Simulation summary

With r2SCAN, from the optical spectrum, we obtain for HfTa$_6$O$_{12}$ (space group Imm2, no. 44) (wavelength: 555, thickness: 200) a plasma energy of the free electrons of 1.81 eV.

With DD-RSH-CAM with spin-orbit coupling, we obtain for Bi$_3$As$_5$O$_{12}$ (space group P1, no. 1) a calculated band gap of 4.37 eV.

Calculations on BaNbO$_2$N (space group P4mm, no. 99) (gap: G0W0) with G0W0 from r2SCAN yield a calculated least direct gap by G0W0, before the exciton of 3.59 eV.

With Boltzmann equation in r2SCAN+U+rVV10, we obtain for Mg$_2$TiCl$_6$ (space group P$\bar{3}$1m, no. 162) (temperature: 300, grain: 20) a mean width of the phonons, as a share of their frequency, at 300 K by the Boltzmann equation in r2SCAN+U of 1.75 % and a share of the lattice thermal conductivity that is tunnelling between modes at 300 K by the Boltzmann equation in r2SCAN+U of 3.77 %.

Calculations on BaPb2O (space group P4/nmm) with a learned potential, harmonic, on a structure that the potential relaxed and DFT didn't yield a lowest optical phonon at Γ (negative if imaginary) by a learned potential of 27 cm⁻¹, a highest phonon at Γ without the LO shift by a learned potential of 296 cm⁻¹, a lowest phonon among the waves that double the cell (negative if imaginary) by a learned potential of -27 cm⁻¹, a most imaginary phonon (negative, or 0 if there is none) by a learned potential of -27 cm⁻¹ and a top of the phonon spectrum by a learned potential of 347 cm⁻¹.

Calculations on Be$_3$FeO$_4$ (space group P$\bar{4}$3m, no. 215) with r2SCAN+U (remark: without LO-TO splitting) yield a highest zone-center phonon of 766 cm-1.

With r²SCAN, we obtain for LiSi$_3$B$_2$ (space group Cm, no. 8) a formation energy of 0.07 eV/atom.

With HSE06+D3, we obtain for CdZnIn$_4$Sn$_2$As$_8$ (space group P$\bar{4}$2m, no. 111) a volume of 26.5 Å³/atom.

Calculations on Ag$_3$Au$_2$Sb (space group P$\bar{6}$2m, no. 189) with r2SCAN+rVV10 yield a volume of 18.3 Å³/atom.

With r²SCAN, we obtain for Zr$_2$CO (space group I4$_1$/amd, no. 141) a density of 6.92 g/cm³, a cohesive energy of 7.39 eV/atom and a states at Fermi level of 0.31 per eV per atom.

With r²SCAN, we obtain for BiZr$_2$O$_2$ (space group I4/mmm, no. 139) a calculated band gap of 0.00 eV.

With r2SCAN with independent particles and r2SCANh's gap, where absorption reaches 1 per μm, we obtain for InGa$_2$N$_3$ (space group Cc, no. 9) (gap: own, wavelength: 1550, thickness: 500) a photon energy at which absorption reaches 1 per μm of 1.88 eV.

With r²SCAN, we obtain for Ti$_4$VN$_4$ (space group I4/m, no. 87) a shear modulus of 155 GPa and a Young's modulus of 378 GPa.

Calculations on rhombohedral alite (Ca$_3$SiO$_5$) with r²SCAN yield a volume of 13.6 Å³/atom. Experiment gives it a volume of 13.10 Å³/atom (diffraction).

Calculations on Bi$_2$GeTe$_4$ (space group R$\bar{3}$m, no. 166) with HSE06+D3 yield a calculated least direct gap of 0.77 eV, a density of 7.82 g/cm³ and an energy above competing phases of 6 meV/atom. When it is measured, the band gap is 0.18 eV and the density is 7.54 g/cm³ (hexagonal, experimental density).

Calculations on Fe$_8$OsAl$_6$Si$_9$ (space group P$\bar{1}$, no. 2) with HSE06 yield a calculated band gap of 0.95 eV.

With HSE06, we obtain for Sr2AlTaO6 (space group P63mc) a formation energy of -3.09 eV/atom.

With r²SCAN, we obtain for Hg$_2$As$_3$P (space group P2$_1$2$_1$2$_1$, no. 19) a calculated band gap of 0.48 eV.

With r²SCAN, we obtain for a (010)-oriented V$_3$CAs surface (space group Cmcm, no. 63) a surface energy of 1.67 J/m2.

With r²SCAN, we obtain for a (111)-oriented LuBi$_3$O$_6$ surface (space group P2/c, no. 13) an ionization potential of 5.25 eV.

Calculations on VF$_2$ (space group Pmn2$_1$, no. 31) with r2SCAN+U yield a formation energy of -2.97 eV/atom.

Calculations on LiMoO3 (space group R3c) with r²SCAN yield a shear modulus of 101 GPa and a Young's modulus of 246 GPa.

Calculations on WBO$_3$ (space group C2/c, no. 15) with r2SCAN+U yield a largest atomic moment of 1.27 μB, a magnetisation of 0.00 T and a lead of parallel spins over the best other order of -317 meV per magnetic atom.

With r²SCAN, we obtain for TaMo$_2$S$_6$ (space group Cmcm, no. 63) a density of 5.38 g/cm³, an energy above competing phases of 6 meV/atom, a cohesive energy of 5.15 eV/atom and a states at Fermi level of 0.12 per eV per atom.